Ti3MoC4 in R-3m, #166 by HSE06 (remark: doubtful: it includes the strain energy of another functional's geometry) → formation energy -0.79 eV per atom
Ta3Mo4 in R-3m, (10-11) surface, 11.4 Å film by EAM (force field) → surface energy 2.77 J/m²
LuSb2O4Cl in P4/mmm by TASK → computed widest gap near the Fermi level 1.999 eV, computed gap between filled and empty levels 1.999 eV
MgY8S4 in I4/m, #87, (101) surface, 3.7 Å thick by r2SCAN (remark: doubtful: it includes the strain energy of another functional's geometry) → surface energy 1.22 J/m²
Pt2AgGa in P4/mmm, #123, Ga-site Ge (Ge(Ga)), 1/8 substitution by PET-MAD-S 1.6 (machine-learned potential) → substitution energy 1.07 eV
Ta2O5 in Pmmn, #59, Ta-site Al (Al(Ta)), 6.25% Al doping by PBEsol (remark: doubtful: the moment doesn't fit the electron count, so bands are partly filled on this k-mesh) → computed widest gap near the Fermi level 2.009 eV, computed gap between filled and empty levels 0.000 eV; vs lab value: undoped Ta2O5 (Amm2): band gap 4.0 eV (powder, diffuse reflectance)
SrIrBN in P4/nmm, (100) surface, 13.1 Å film by HSE06 → density of states within about 0.2 eV of the Fermi level 0.236 states/eV per atom
D019 Ti3In, In-site Pb (Pb(In)), 1/6 substitution by PBEsol → substitution energy 0.18 eV
La12Y3Sc in P4/mmm, #123, neutral Y-on-La antisite defect (Y(La)) (site 3 of 5), 32-site supercell by r2SCAN → mean outward shift of the defect site's first shell of neighbours -0.002 Å, largest shift of a host atom 0.052 Å
WRuNi2 in I4/mmm, #139 by MACE-MPA-0 (machine-learned potential) (remark: without LO-TO splitting) → highest zone-center phonon 213 cm⁻¹
Ga2Al3N4P in R3m, #160, N-site C (C(N)) (site 3 of 4), 1/12 substitution by r2SCAN → substitution energy 1.66 eV
Mn2FePt2Ni7 in Cmmm, #65 by r2SCAN → density of states within about 0.4 eV of the Fermi level 0.523 states/eV per atom, spin polarisation near the Fermi level -31.23 %, largest spin moment on one atom 3.777 μB
PdCu8 in I4/mmm, #139, (100) surface, 3.8 Å thick by HISS → computed band gap 0.00 eV
MgZn7O8 in C2, neutral Zn vacancy (site 4 of 4), 32-atom cell, from the pure elements by r2SCAN+D3(BJ)-ATM → formation energy 6.33 eV
ordered Hf1.5Zr0.5BiP in P3m1, #156, (11-20) surface, 3.8 Å thick by HSEsol → computed band gap 0.00 eV
Au4In2Sb in P21/m, #11, neutral In-on-Au antisite defect (In(Au)) (10-fold site), 28-atom cell, chemical potentials of the pure elements by LDA (remark: doubtful: it includes the strain energy of another functional's geometry) → formation energy -0.29 eV
alpha-Li2O, (311) surface, 13.8 Å thick by HISS → computed band gap 4.58 eV; vs lab value: bulk Li2O (Fm-3m): band gap 8.0 eV
CoPt2Ni2 in R3m, #160, neutral vacant Pt site (Va(Pt)) (next to 3 Ni and 9 Pt), 35-site supercell by HSE06 (remark: doubtful: the cells may be in different spin or electronic states, so their differences needn't come from the stated change) → net spin moment of the cell 30.76 μB, largest spin moment on one atom 2.266 μB
Zr3AlC2 MAX phase, Al-site In (In(Al)), 1/6 substitution by SevenNet-l3i5 (machine-learned potential) → substitution energy -0.21 eV
ordered In0.625Al0.375Sb in Cm, #8, neutral Al self-interstitial (Al(i)), 48-site supercell by r2SCAN+rVV10 → computed widest gap near the Fermi level 0.428 eV, computed gap between filled and empty levels 0.000 eV
Sc4AsS3 in I4/mmm, #139, (100) surface, 7.8 Å thick by HSE06 (remark: doubtful) → density of states within about 0.2 eV of the Fermi level 0.385 states/eV per atom
Ga8Te4SeS3 in Pm, neutral H interstitial, 32-atom cell by r2SCAN+D3(BJ) → largest shift of a host atom 0.489 Å
CaMnCl4 in P2/m, #10 by rVV10 → formation energy -1.91 eV per atom
AuAgCu2 in Pmmm, (110) surface, 4.4 Å film by PET-OMat-S (machine-learned potential) → surface energy 0.95 J/m²